Calculated properties

HSE06@PBE run on BaHf2O5 (space group C2/m) finished: calculated electronic band gap = 5.32 eV
AM05 run on Ba2ZrSnO6 (space group P4/mmm) finished: effective mass of electrons = 0.31 m0
rev-vdW-DF2 run on Li3Ga (space group Fm-3m, no. 225), -1% uniaxial strain parallel to [111] finished: calculated electronic band gap = 0.00 eV
DFT (PBEsol) run on Hf2ZrTiO8 (space group Pm, no. 6), -1.2% uniaxial strain parallel to [001] finished: mean atomic volume = 11.0 Å³/atom
SCAN run on Ga2AlPAs2 (space group P3m1, no. 156), +1.5% biaxial strain parallel to (11-20), zero out-of-plane strain finished: effective mass of electrons = 0.07 m0
DFT (r2SCAN) run on HfWO5 (space group C2), +2.4% biaxial strain in the (100) plane (remark: doubtful) finished: orientationally averaged effective hole mass (harmonic average) = 3.178 m0
revPBE run on HfTaO4 (space group P2_1/c, no. 14) (remark: doubtful: it includes the strain energy of another functional's geometry) finished: total-energy difference E − E_R-3m = -150.3 meV/atom
DFT (r2SCAN) run on InAlO3 (space group R-3c, no. 167) finished: orientationally averaged effective hole mass (harmonic average) = 5.652 m0, G_VRH = 79.55 GPa, polycrystalline Young's modulus (Hill) = 211.4 GPa, elastic stiffness constant C11 = 347.0 GPa, elastic stiffness constant C12 = 245.2 GPa
DFT (r2SCAN) run on K2SiBrI5 (space group I4mm) finished: mean atomic volume = 38.7 Å³/atom
rev-vdW-DF2 run on ZnGeO2 (space group P4mm, no. 99) finished: mean atomic volume = 14.2 Å³/atom
DFT (PBEsol) run on Ti2CoCu (space group P4/mmm, no. 123) finished: calculated electronic band gap = 0.00 eV
PET-OMat-S (machine-learned potential) run on BaTiO3 (space group I4/m), -2% biaxial strain in the (001) plane finished: mean atomic volume = 15.5 Å³/atom; vs experimental value: unstrained BaTiO3 (R3m): volume 12.83 Å³/atom (diffraction)